Calculated properties

ordered In₂CS₀.₅Se₀.₅ in I4̄, #82
functional: DFT-r2SCAN
formation enthalpy: 0.0 eV/atom

ordered HgSe₀.₅Te₀.₅ in Pmc2₁, #26
functional: DFT-PBEsol
remark: without LO-TO splitting
maximum zone-center phonon frequency (no LO-TO splitting): 166 1/cm

Mg₂In in Immm, #71
functional: PBEsol+D3(BJ)
DOS within ~0.2 eV of E_F: 0.360 states/eV per atom
mean Fermi velocity ⟨v_F⟩: 10.50 10⁵ m/s

Td-WSe₂
functional: rVV10
mean atomic volume: 22 Å^3/atom
experiment: WSe2 (P63/mmc): volume = 20.26 Å³/atom (diffraction)

CsPdCl₃ in C2/m, #12
functional: DFT-PBEsol
mean atomic volume: 32 Å^3/atom

MgBeGe₂P₄ in I4̄, #82, at the lattice parameters of MgBeSi₂P₄
functional: DFT-r2SCAN
remark: without LO-TO splitting
maximum zone-center phonon frequency (no LO-TO splitting): 561 1/cm

Ti3Cu3SiGe2 in P-62m, on the lattice of Sc3Cu3SiGe2
functional: DFT (LDA)
DOS within ~0.2 eV of E_F: 0.876 states/eV per atom

Au₂B in Pnnm, #58
functional: DFT-r2SCAN
mean atomic volume: 16 Å^3/atom

SrLa2Se4 in Fd-3m
functional: DFT (LDA)
remark: doubtful: it includes the strain energy of another functional's geometry
formation enthalpy: -1.9 eV/atom

Al2Ir in Pmmm
functional: r2SCAN+D3(BJ)-ATM+SOC
DOS within ~0.2 eV of E_F: 0.300 states/eV per atom

La2CrMoO8 in C2, +2% uniaxial strain along [001]
functional: DFT-PBEsol
remark: doubtful
uniaxial normal stress (compression negative): 0.240 GPa

C15 TaV₂
functional: SOGGA
formation enthalpy: -0.1 eV/atom

CuAgIn₂S₄ in I4̄, #82
functional: DFT-PBEsol
polycrystalline transverse sound velocity: 2.050 km/s
θ_D^el: 244.4 K

Ga2Al2PAs3 in Fmm2, -1.5% biaxial strain in the (001) plane
functional: DFT-PBEsol
low-frequency dielectric constant: 13

3R-MoSe₂, ε_[11̄00] = +0.5%, uniaxial
functional: DD-RSH-CAM
calculated minimum direct band gap: 1.996 eV
experiment: unstrained MoSe2 (2H, P63/mmc): smallest direct gap = 1.6 eV

PbSnZn2Te4 in I-4
functional: DFT-HSE06
formation enthalpy: -0.3 eV/atom

HgSb₂Se₂Cl₂ in C2/m, #12, +1.6% (001) biaxial strain
functional: DFT-PBEsol
remark: without LO-TO splitting
maximum zone-center phonon frequency (no LO-TO splitting): 201 1/cm

TiNi₃Al₂ in P4/mmm, #123
functional: PET-OMat-S (machine-learned potential)
mean atomic volume: 13 Å^3/atom

NbMo4Si in Amm2
functional: DFT-r2SCAN
mean atomic volume: 15 Å^3/atom

Cu2O in Pn-3m, at 2 GPa
functional: DFT-r2SCAN
remark: without LO-TO splitting
maximum zone-center phonon frequency (no LO-TO splitting): 662 1/cm
experiment: Cu2O (cuprite, Pn-3m) at ambient pressure: highest zone-centre phonon = 605 cm⁻¹ (single crystal, infrared reflectance with Kramers-Kronig transformation)

Ti2SiGe3 in C2
functional: DFT (LDA)
remark: doubtful: it includes the strain energy of another functional's geometry
formation enthalpy: -0.5 eV/atom

CoPd2Ni in P4/mmm
functional: DFT-r2SCAN
remark: doubtful: it relaxed to a cell whose proportions differ from the given one's by over 8%
minimum optical phonon frequency ω_min at the Γ point (imaginary modes negative): 113.0 1/cm

BaCaGa4O8 in Imm2
functional: DFT-PBEsol
minimum optical phonon frequency ω_min at the Γ point (imaginary modes negative): 80.15 1/cm
average electronic part of the relative permittivity: 3.624
directionally averaged long-wavelength refractive index: 1.904

Nb₂N₂SO in P1̄, #2
functional: DFT-PBEsol
mean atomic volume: 12 Å^3/atom

Ba₂Ca₂BiTe₂Br in I4/mmm, #139
functional: SCAN+rVV10
mean atomic volume: 38 Å^3/atom

Sr₂Hf₃S₈ in C2/m, #12, pressurized to 6 GPa
functional: DD-r2SCANH
calculated band gap: 2.8 eV

rhombohedral perovskite LaAlO₃, [11̄00], [112̄0] shear strain component = +0.75%
functional: r2SCAN0
remark: doubtful: the cell may not be fully relaxed
calculated minimum direct band gap: 6.386 eV
experiment: unstrained LaAlO3 (perovskite, R-3c): band gap = 5.6 eV

CsPbO6I in P312
functional: DFT-PBEsol
mean atomic volume: 19 Å^3/atom

ordered Zn₀.₅Cd₀.₅S₀.₅Se₀.₅ in Cm, #8, +1% (001) biaxial strain
functional: DFT-PBEsol
remark: doubtful
low-frequency dielectric constant: 10

MgYAuAg in F4̄3m, #216
functional: DFT-r2SCAN
mean atomic volume: 21 Å^3/atom

ordered Rb₀.₅K₀.₅Br in Fm3̄m, #225, at the lattice parameters of RbKCl₂
functional: PET-MAD-S 1.6 (machine-learned potential)
minimum optical phonon frequency ω_min at the Γ point (imaginary modes negative): 115.1 1/cm

Ga₃Al₄Sb₇ in R3m, #160
functional: DFT-r2SCAN
harmonic mean of the directional hole effective masses: 0.133 m0